DFT results

Crystal & Symmetry & Case & Functional & Remark & Result & experiment \\
\hline
Ca3Pd4Si4 & Immm & (013) surface & r2SCAN & - & γ$_{surf}$ 1.17 J/m² & - \\
Ba2Si5N8 & Pmn21 & - & evGW0 from r²SCAN & - & minimum direct band gap (evGW0) 4.85 eV & optical gap = 4.0 eV (reflection spectrum) \\
ZrSiS & #129 & - & r²SCAN, quasi-harmonic to first order & - & r2SCAN-calculated average linear thermal expansivity at room temperature 8.4 ppm/°C; r²SCAN mean coefficient of linear thermal expansion (CLTE) between 300 and 1000 K 9.2 ppm/°C; Grüneisen γ (300 K, r²SCAN) 1.54; α$_V$ B$_T$ (300 K, r²SCAN) 3.28 MPa/K; linear thermal expansion coefficient along the a axis at room temperature (r2SCAN) 7.6 ppm/°C; axial thermal expansivity along b at room temperature from r²SCAN 7.6 ppm/°C & - \\
PbIBr & Pnma & - & r²SCAN+rVV10 & - & magnetization M 0.00 μB per atom & - \\
AsTeSe & C2/m & - & r²SCAN+rVV10 & - & shear modulus 13 GPa; modulus of elasticity 34 GPa & - \\
Ca$_2$InSn & #38 & - & r2SCAN & - & mass density 4.23 g/cm3; signed distance to the hull of all other phases (positive above) 7 meV per atom; cohesive energy 3.15 eV per atom; N(E$_F$) 0.24 per eV per atom & - \\
CaMn(C$_3$H$_2$O$_4$)$_2$·4H$_2$O & #15 & - & r²SCAN+U+rVV10 & - & heat of formation -1.22 eV per atom & - \\
BaPtTeO6 & P312 & - & r²SCANh & - & computed E$_g$^dir 3.66 eV; computed energy gap including spin-orbit interaction 3.46 eV; mass density 6.68 g/cm3; signed distance to the hull of all other phases (positive above) -55 meV per atom & - \\
MgHf$_3$Pt$_2$ & #227 & - & r2SCAN & - & computed energy band gap 0.00 eV & - \\
V$_4$C & #141 & - & the RPA on formation and cohesion (on r²SCAN's orbitals) & - & ΔE$_f$^RPA -0.22 eV per atom & - \\
cuspidine-type Gd$_4$Ga$_2$O$_9$ & - & pH: 7 & a Pourbaix diagram (r²SCAN, with tabulated energies of ions and oxides) & - & Gibbs free energy relative to the stable Pourbaix phases at 1.23 V and pH 7 0.17 eV per atom; mole fraction of constituent elements other than O and H leached or evolved as gas at 1.23 V, pH 7 67 %; V(O-containing solid products)/V(parent) at pH 7, E = 1.23 V 0.2 & - \\
Bi$_3$ScSe$_6$ & #11 & neutral vacant bismuth site & r²SCAN+rVV10 & - & ΔM$_{tot}$ per vacancy 0.00 μ_B & - \\
CuHg2InS4 & Pmn21 & (110) surface & r2SCAN & - & E$_{vac}$ − E$_{VBM}$ 5.36 eV & - \\
CuTi$_2$O$_5$ & #15 & - & r²SCAN+U (on a learned potential's structures, which DFT didn't relax again where its forces were small, with any size correction from that potential's own relaxations) & here with no correction for the supercell's size & oxygen vacancy migration energy for three-dimensional diffusion 1.41 eV & - \\
CaCuZnGe$_2$ & #119 & - & r2SCAN & - & bulk modulus 78 GPa & - \\
Heusler Pd$_2$MnGe & #225 & - & r2SCAN & - & E$_{form}$ of the lowest-energy stoichiometric antisite pair 0.35 eV & - \\
Sr$_5$Al$_6$ & #187 & - & r2SCAN & - & mass density 3.13 g/cm3; signed distance to the hull of all other phases (positive above) 21 meV per atom; cohesive energy 3.03 eV per atom; N(E$_F$) 0.59 per eV per atom & - \\
Cs$_3$K & #194 & (0001) slab & r²SCAN+rVV10 & - & γ$_{surf}$ 0.10 J/m² & - \\
Pr$_2$MgIr$_2$ & #71 & (101) slab & r2SCAN & - & γ$_{surf}$ 1.20 J/m² & - \\
ThMoSi$_2$ & #62 & (210) slab & r²SCAN+rVV10 & - & γ$_{surf}$ 1.75 J/m² & - \\
TbVO$_3$ & #62 & - & r²SCAN+U & 4f moments left out & magnetization M 0.00 μB per atom & - \\
GaZr$_4$N$_3$ & #194 & - & PBEsol & - & volume per atom 13.8 Å³/atom & - \\
titanite-type CaSi$_2$O$_5$ & - & - & r²SCAN+rVV10 & - & magnetization M 0.00 μB per atom & - \\
La$_2$ZrO$_5$ & #62 & (110) slab & r²SCAN+rVV10 & - & γ$_{surf}$ 1.10 J/m² & - \\